Calculations on the (001) surface of Ti3Sn [Cmcm] (9.4 Å film) with PBE yield a density of states within about 0.2 eV of the Fermi energy of 1.372 states/eV per atom. Measurements on GeSe (Pnma) find an electron affinity of 4.27 eV (ionisation energy less the band gap). With LDA, we obtain for an atomically thin sheet of α-GeSe [Pnma] (2 layers) a conduction band minimum below the vacuum level of 3.82 eV. With r²SCAN+D3(BJ), we obtain for an In atom occupying a Si lattice site in orthorhombic SiS$_{2}$ (1 in 16) a length of lattice vector a of 5.420 angstrom, a cell parameter along the b axis of 9.736 angstrom, a lattice parameter c of 5.582 angstrom, an average nearest-neighbor distance at the 4-coordinate dopant site of 2.449 angstrom and a ΔV/V (per-atom volumes) of 1.166 %. Calculations on the (100) surface of KCdSb [P4/nmm] (4.8 Å film) with RPBE yield an E$_{surf}$ of 0.29 J/m². Calculations on Ru$_{2}$Co$_{4}$PtGe$_{2}$Si$_{2}$ [P3m1] with PBEsol yield a ρ of 9.745 g/cc, a mean nearest-neighbour distance of 2.379 angstrom, a length of lattice vector a of 3.961 angstrom, a lattice parameter c of 10.46 angstrom, a mean bond length at the Co site for 11-fold coordination of 2.565 angstrom and a mean bond length at the Pt site for 11-fold coordination of 2.648 angstrom. With PBEsol, we obtain for the (1 1 0) VCo$_{2}$Sn surface [Fm$\bar{3}$m] (4.3 Å film) a magnetic moment per atom of 0.06 μ_B/atom. In the lab, bulk ZnO (wurtzite, P63mc) shows a band gap of 3.35 eV (300 K, direct). Calculations on the (11-20) surface of wurtzite ZnO [P63mc] (4.9 Å film) with HSE06@PBE yield a calculated smallest valence-to-conduction band gap at the same k-point of 3.264 eV. Calculations on the (1 0 0) TiSiO$_{4}$ surface [Cmmm] (12.6 Å film) with r2SCAN yield an ionization energy of 7.90 eV. Calculations on the (10$\bar{1}$0) Hf$_{2}$CO surface [R$\bar{3}$m] (3.8 Å film) with PBE yield a mean nearest-neighbour distance of 2.161 angstrom, a film thickness (nucleus to nucleus) of 3.572 angstrom and a minimum nearest-neighbour distance of 2.119 angstrom. With r2SCAN, we obtain for a Si atom occupying a Hf lattice site (site 2 of 2) in ordered Hf$_{0.75}$Zr$_{0.25}$O$_{2}$ [I$\bar{4}$2m] (1 in 6) a calculated maximum bandgap in the neighbourhood of the Fermi energy of 4.511 eV and a calculated energy gap between occupied and unoccupied states of 4.511 eV. Calculations on InGaAlP3 [C2] with PBEsol yield a calculated maximum bandgap in the neighbourhood of the Fermi energy of 1.488 eV and a calculated energy gap between occupied and unoccupied states of 1.488 eV. Calculations on ScCu2AlO4 [C2/m] with PBEsol yield a G$_{VRH}$ of 58.70 GPa, an E$_{Hill}$ of 157.0 GPa, a Poisson's ratio (Voigt–Reuss–Hill average) of 0.337, a longitudinal wave velocity of the polycrystalline aggregate of 7.026 km s⁻¹ and a polycrystalline transverse sound velocity of 3.481 km s⁻¹. Calculations on ordered Zr$_{0.25}$Ti$_{0.75}$N [Cmmm] with PBE yield a density of states within about 0.4 eV of the Fermi energy of 0.422 states/eV per atom. With PBEsol, we obtain for Ge$_{2}$BiSb$_{3}$Te$_{8}$ [Cm] (remark: doubtful: the gap is so narrow that the bands may be crossed or inverted) a calculated band gap E$_{g}$ of 0.07 eV. With r2SCAN, we obtain for IrNi$_{2}$Cu$_{2}$Al$_{5}$ [Cm] a density of states within about 0.4 eV of the Fermi energy of 0.343 states/eV per atom. With HSE06, we obtain for the (001) surface of In2WO6 [P42/mnm] (19.3 Å film) an ionization energy of 5.60 eV. With LDA, we obtain for Ti$_{6}$CN$_{5}$ [P$\bar{1}$] a density of states within about 0.4 eV of the Fermi energy of 0.389 states/eV per atom. With PBE, we obtain for the (0 0 1) rutile GeO$_{2}$ surface [P4$_{2}$/mnm] (5.8 Å film) a conduction band minimum below the vacuum level of 5.83 eV. With SevenNet-l3i5 (machine-learned potential), we obtain for BiAuO$_{3}$ [Ama2] a formation enthalpy of -0.69 eV/atom. With PBE, we obtain for the (11-20) surface of BaMgC2O6 [R-3m] (7.6 Å film) an E$_{surf}$ of 0.73 J/m². Calculations on the (0 0 1) surface of S phase (MgCuAl$_{2}$) (7.1 Å film) with PBEsol yield a work function φ of 4.03 eV. With BLYP, we obtain for In$_{2}$Ga$_{2}$AlSb$_{5}$ [R3m] (remark: doubtful: it includes the strain energy of another functional's geometry) a formation enthalpy of -0.20 eV/atom. Calculations on MgZnIn$_{4}$O$_{8}$ [F$\bar{4}$3m] with PBEsol yield a G$_{VRH}$ of 59.66 GPa, an E$_{Hill}$ of 157.6 GPa, a stiffness matrix element C11 of 207.4 GPa and a stiffness matrix element C12 of 116.4 GPa. Calculations on an I atom occupying a Te lattice site (next to 3 Mn) in MnBi$_{2}$Te$_{4}$ [R$\bar{3}$m] (1 in 16) with PBE+D3(BJ) yield a length of lattice vector a of 4.276 angstrom, a lattice parameter c of 40.49 angstrom, an average nearest-neighbor distance at the 3-coordinate dopant site of 3.004 angstrom and a ΔV/V (per-atom volumes) of 0.199 %. When undoped Mo0.5W0.5S2 (alloy, P63/mmc) is measured, the band gap is 1.4 eV (photoluminescence at ambient conditions). Calculations on the neutral S vacancy (next to 3 W) in ordered Mo$_{0.5}$W$_{0.5}$S$_{2}$ [P$\bar{6}$m2] (under -1% of biaxial strain in the (0001) plane, 24-atom cell) with LDA yield a calculated maximum bandgap in the neighbourhood of the Fermi energy of 0.580 eV and a calculated energy gap between occupied and unoccupied states of 0.580 eV. With r2SCAN, we obtain for an In atom occupying a Hg lattice site in SrHg [Pm$\bar{3}$m] (1 in 16) a length of lattice vector a of 3.973 angstrom, an average nearest-neighbor distance at the 8-coordinate dopant site of 3.472 angstrom and a ΔV/V (per-atom volumes) of 0.538 %. With WC, we obtain for a neutral Al vacancy (site 4 of 4) in Al4HfZrC5 [R3m] (33-atom cell, from the pure elements) (remark: doubtful: it includes the strain energy of another functional's geometry) a formation energy E$_{f}$ of 5.83 eV. With revPBE, we obtain for the (110) surface of Ti2VC2N [I4mm] (6.3 Å film) (remark: doubtful: it includes the strain energy of another functional's geometry) an E$_{surf}$ of 1.18 J/m². Calculations on In$_{3}$GaTe$_{2}$Se$_{2}$ [P3m1] with LDA yield a formation enthalpy of -0.39 eV/atom. With LDA (VWN)+SOC, we obtain for the (0001) hexagonal close-packed Ru surface (4.3 Å film) a density of states within about 0.2 eV of the Fermi energy of 1.315 states/eV per atom. With optB88-vdW, we obtain for K$_{4}$Sb$_{2}$O$_{5}$ [Amm2] a volume per atom of 21.1 Å³/atom. Calculations on RuNiGe2 [P4/mmm] with PET-OMat-S (machine-learned potential) yield a volume per atom of 13.5 Å³/atom.